First-principles data

r2SCAN predicts that Co2VGa (P4/mmm) has a volume of 12 Å³ per atom. As measured, Co2VGa (Fm-3m) has a volume of 12.08 Å³/atom (diffraction).

r2SCAN predicts that hexagonal intermetallic LaScNi$_4$Ga$_2$ (P$\bar{6}$m2) has a volume of 16 Å³ per atom.

r2SCAN predicts that monoclinic intermetallic La$_4$FeAg (C2/c) has a volume of 30 Å³ per atom.

r2SCAN+rVV10 gives orthorhombic Ba$_3$Al$_2$As$_4$ (barium aluminum arsenide) (Pnma) a volume of 29 Å³ per atom.

r2SCAN+rVV10 predicts that C12H15ClN2OS (P-1) has a volume of 10 Å³ per atom.

r2SCAN+rVV10 predicts that UNpBr6 (C2/m) has a volume of 36 Å³ per atom.

r2SCAN predicts that rhombohedral Li$_4$Dy$_3$ScS$_8$ (lithium dysprosium scandium sulfide) (R$\bar{3}$m) has a volume of 20 Å³ per atom.

r2SCAN gives monoclinic intermetallic MgAgAl$_4$ (C2/m) a volume of 17 Å³ per atom.

r2SCAN predicts that tetragonal Ba$_5$Pt$_2$Ge (barium platinum germanide) (I4/mcm) has a volume of 35 Å³ per atom.

r2SCAN+rVV10 gives monoclinic NbMoS$_4$ (niobium molybdenum sulfide) (Pm) a volume of 19 Å³ per atom.

r2SCAN predicts that orthorhombic MnFeSi (manganese iron silicide) (Pnma) has a volume of 12 Å³ per atom.

r2SCAN+U gives K3Sr2WO6 (P-1) a volume of 16 Å³ per atom.

r2SCAN gives rhombohedral intermetallic BaRh$_6$Ga$_{12}$ (R$\bar{3}$m) a volume of 17 Å³ per atom.

r2SCAN gives trigonal RbTlCr$_2$O$_8$ (rubidium thallium chromium oxide) (P$\bar{3}$) a volume of 16 Å³ per atom.

r2SCAN gives Ti3Ni2Pt2As4 (Pm) a volume of 16 Å³ per atom.

r2SCAN gives CrNi9Sb2 (P4/mmm) a volume of 12 Å³ per atom.

r2SCAN+rVV10 predicts that trigonal NaLiReBr$_6$ (sodium lithium rhenium bromide) (P$\bar{3}$1c) has a volume of 27 Å³ per atom.

r2SCAN predicts that monoclinic La$_2$Co$_2$Al$_2$C (lanthanum cobalt aluminum carbide) (C2/m) has a volume of 19 Å³ per atom.

r2SCAN gives tetragonal NiZnGe (nickel zinc germanide) (P4/nmm) a volume of 14 Å³ per atom.

r2SCAN gives NdNi2Bi2 (P4/nmm) a volume of 22 Å³ per atom.

r2SCAN predicts that triclinic intermetallic Mg$_4$InGa$_2$ (P1) has a volume of 21 Å³ per atom.

r2SCAN+rVV10 predicts that Zn2SnSe4 (I-4) has a volume of 25 Å³ per atom.

r2SCAN gives monoclinic intermetallic Ca$_3$Pd$_4$Zn$_2$ (C2/m) a volume of 21 Å³ per atom.

r2SCAN gives monoclinic intermetallic Sr$_2$AgZn (P2$_1$/m) a volume of 32 Å³ per atom.

r2SCAN predicts that monoclinic LiNbSe$_3$ (lithium niobium selenide) (Cc) has a volume of 24 Å³ per atom.

r2SCAN+rVV10 gives GdPSeS3 (P-1) a volume of 25 Å³ per atom.

r2SCAN+rVV10 predicts that monoclinic C$_{14}$H$_{14}$CuIN$_2$O$_2$ (Pc) has a volume of 11 Å³ per atom.

r2SCAN+rVV10 predicts that Pb2SnS2Cl2 (C2/m) has a volume of 29 Å³ per atom.

r2SCAN gives triclinic OsSi$_4$As$_4$ (P1) a volume of 19 Å³ per atom.

r2SCAN predicts that RbK2VO4 (I-42m) has a volume of 19 Å³ per atom.

r2SCAN+rVV10 gives hcp Xe a volume of 57 Å³ per atom.

r2SCAN gives rhombohedral intermetallic CaAu$_4$Zn$_2$Ga (R$\bar{3}$m) a volume of 19 Å³ per atom.